Calculated properties

Q: What does hybrid DFT (HSE06) give for Y2Ga2Se (R-3m, #166) (+3% equibiaxial strain in (0001))?
A: The density of states within about 0.2 eV of the Fermi energy is 0.195 states/eV per atom.

Task: estimate the DFT (LDA) result for VNi7 (Fm-3m, #225).
Answer: density of states within about 0.2 eV of the Fermi energy 1.337 states/eV per atom, spin polarization near the Fermi level -20.87 % and maximum site-projected spin moment 0.306 Bohr magnetons

Task: estimate the DFT (LDA) result for VW3 (Immm, #71) (-2.4% equibiaxial strain in (010)).
Answer: density of states within about 0.2 eV of the Fermi energy 0.423 states/eV per atom and mean Fermi velocity ⟨v_F⟩ 7.097 10⁵ m/s

Q: What does hybrid DFT (HSE06) give for CdO (cadmium monoxide) (Pm-3m, #221) (under 3 GPa)?
A: The density of states within about 0.2 eV of the Fermi energy is 0.144 states/eV per atom.

Task: estimate the DFT (LDA) result for PtNi3Si2 (P-6m2, #187) (under 1.5 GPa).
Answer: density of states within about 0.2 eV of the Fermi energy 0.554 states/eV per atom

Q: What does DFT (PBEsol) give for ScIrAl (P-62m, #189)?
A: The density of states within about 0.2 eV of the Fermi energy is 0.664 states/eV per atom.

Task: estimate the v2-sregTM result for C3Si7 (Cm) (+0.8% biaxial strain in the (001) plane).
Answer: density of states within about 0.2 eV of the Fermi energy 0.100 states/eV per atom

Task: estimate the LAK result for PtTaS2Se2 (C2/m, #12).
Answer: density of states within about 0.2 eV of the Fermi energy 0.576 states/eV per atom

Q: What does DFT (PBEsol) give for ScZr5 (Cm, #8)?
A: The density of states within about 0.2 eV of the Fermi energy is 0.779 states/eV per atom, the modulus of rigidity (Hill average) is 43.86 GPa, the VRH Young's modulus is 113.5 GPa, the polycrystalline Poisson's ratio ν (Hill average) is 0.294, the aggregate compressional wave velocity V_P is 4.938 km s⁻¹ and the v_t (polycrystal) is 2.667 km s⁻¹.

Task: estimate the MS0 result for CsCl-type lanthanum monobismuthide.
Answer: density of states within about 0.2 eV of the Fermi energy 0.776 states/eV per atom and mean Fermi velocity ⟨v_F⟩ 3.815 10⁵ m/s

Q: What does WC give for gamma′-tetracobalt nitride (under 12 GPa)?
A: The density of states within about 0.2 eV of the Fermi energy is 1.313 states/eV per atom, the spin polarization near the Fermi level is -76.74 % and the maximum site-projected spin moment is 1.883 Bohr magnetons.
As measured, Co4N (Pm-3m) has an ordered moment of 1.48 μB (film, for Co, 300 K, XMCD).

Task: estimate the DFT (PBEsol) result for Ti3Pt2Cu2Al (Pmm2, #25).
Answer: density of states within about 0.2 eV of the Fermi energy 0.832 states/eV per atom

Task: estimate the OFR2 result for B2 CoGa (Pm-3m, #221) (+1.5% biaxial strain parallel to (111), zero out-of-plane strain).
Answer: density of states within about 0.2 eV of the Fermi energy 0.708 states/eV per atom, mean Fermi velocity ⟨v_F⟩ 2.517 10⁵ m/s, E_strained − E_unstrained 5.777 meV atom⁻¹ and half-trace of the in-plane stress tensor (compression negative) 6.777 GPa

Q: What does DFT (PBEsol) give for NiCuCl6 (R-3, #148)?
A: The density of states within about 0.2 eV of the Fermi energy is 1.060 states/eV per atom.

Q: What does OFR2 give for TaSe2 (tantalum(IV) selenide) (R-3m, #166) (+0.8% equibiaxial strain in (0001))?
A: The density of states within about 0.2 eV of the Fermi energy is 0.587 states/eV per atom and the mean Fermi velocity ⟨v_F⟩ is 4.591 10⁵ m/s.

Task: estimate the DFT (PBEsol) result for NiB4 (R-3m, #166) (+1.6% biaxial strain parallel to (0001), zero out-of-plane strain).
Answer: density of states within about 0.2 eV of the Fermi energy 0.182 states/eV per atom, E_strained − E_unstrained 5.514 meV atom⁻¹ and half-trace of the in-plane stress tensor (compression negative) 8.068 GPa